First-principles data

1. KCdCO3F [P-6m2], at 3 GPa: GLLB-SC mean electron mass 0.49 m_e
2. Bi2O2Se [#139], -0.8% uniaxial strain along [100]: r2SCAN mean electron mass 0.19 m_e; vs experiment: unstrained Bi2O2Se (body-centred tetragonal, I4/mmm): electron mass = 0.14 m_e (single crystal, in the basal plane, 10 K, ARPES)
3. C14H14N4O6 [#2], +1.2% uniaxial strain along [010]: r2SCAN+D3(BJ) mean electron mass 4.44 m_e
4. AsBeCs4P [#160]: mTASK mean electron mass 1.14 m_e
5. Bi2Ca5OSe [#123]: r2SCAN mean electron mass 0.25 m_e
6. TiP2O6F2 [P-3]: rev-vdW-DF2 (remark: doubtful) mean electron mass 2.32 m_e
7. O2Ta [#88], +1.5% shear strain between [110] and [001]: r2SCAN+SOC mean electron mass 1.69 m_e
8. Cu4GeMg2S6Se2Si [#8], at 10 GPa: LAK mean electron mass 0.45 m_e